When Ti6WN8 in Fm-3m is calculated with r²SCAN, the net magnetic moment μ is 0.00 μ_B/atom.
When monoclinic Li28N32Zr17 in Cm, monoclinic is calculated with r²SCAN, the G is 103 GPa and the modulus of elasticity in tension is 248 GPa.
We ran r²SCAN on orthorhombic CuPt2Rh in Cmmm, orthorhombic and found that its volume is 14.0 Å3/atom.
We ran a calculation of Ce³⁺'s light (r2SCAN+U ΔSCF and a learned potential's force constants) on tetragonal AlLiN4PY in I-4, tetragonal and found that its Ce³⁺ emission bandwidth at room temperature (each of the two bands) is 186 meV.
Experiment gives As2O5 (P212121) a volume of 12.07 Å³/atom (diffraction). We ran r2SCAN+rVV10 on As2O5 in Pnma and found that its volume is 11.3 Å3/atom.
We ran r2SCAN+rVV10 on RbMgSiTe3 in C2/m and found that its bulk modulus B0 is 26 GPa.
When tetragonal Ru3Sc2Sn2 in I4/mmm, tetragonal is calculated with r²SCAN, the D_calc is 8.52 g cm⁻³, the decomposition energy ΔEd (compound minus competing phases) is 226 meV per atom, the E_coh is 5.14 eV per atom and the Fermi-level density of states is 0.46 per eV per atom.
When tetragonal O14V6W in P42/mnm, tetragonal is calculated with r²SCAN, the E_f is -2.61 eV per atom.
We ran r2SCAN+rVV10 on rhombohedral As10Cs3Ga13 in R-3, rhombohedral and found that its volume is 24.2 Å3/atom.
When a neutral nitrogen vacancy in monoclinic Mn4N5Sc in C2/m, monoclinic is calculated with r²SCAN, the vacancy-induced change in total magnetic moment is 0.02 μ_B.
We ran PBEsol on trigonal Ag3As6La3LiMg2 in P31m, trigonal and found that its D_calc is 6.05 g cm⁻³, its decomposition energy ΔEd (compound minus competing phases) is 18 meV per atom and its Fermi-level density of states is 0.29 per eV per atom.
When monoclinic BaIr4Sb10Sn2 in C2/m, monoclinic is calculated with HSE06, the calculated direct band gap is 0.25 eV and the calculated band gap including spin-orbit coupling is 0.29 eV.
When tetragonal Ag2CuS4Sb in I-42m, tetragonal is calculated with HSE06 with spin-orbit coupling, the difference between the direct and fundamental band gaps (HSE06+SOC) is 0.00 eV and the HSE06 energy gap without minus with spin-orbit interaction is 0.01 eV.
When a (010)-oriented monoclinic O10Rh5Tl2 surface in P21/m, monoclinic is calculated with r²SCAN, the γ_surf is 0.18 J/m².
When triclinic FGdGe17O47Si6 in P1, triclinic is calculated with r²SCAN, the E_f is -2.13 eV per atom.
We ran r2SCAN+rVV10 on hexagonal Ba2Ir in P63/mmc, hexagonal and found that its D_calc is 6.12 g cm⁻³, its decomposition energy ΔEd (compound minus competing phases) is 255 meV per atom, its E_coh is 3.99 eV per atom and its Fermi-level density of states is 0.45 per eV per atom.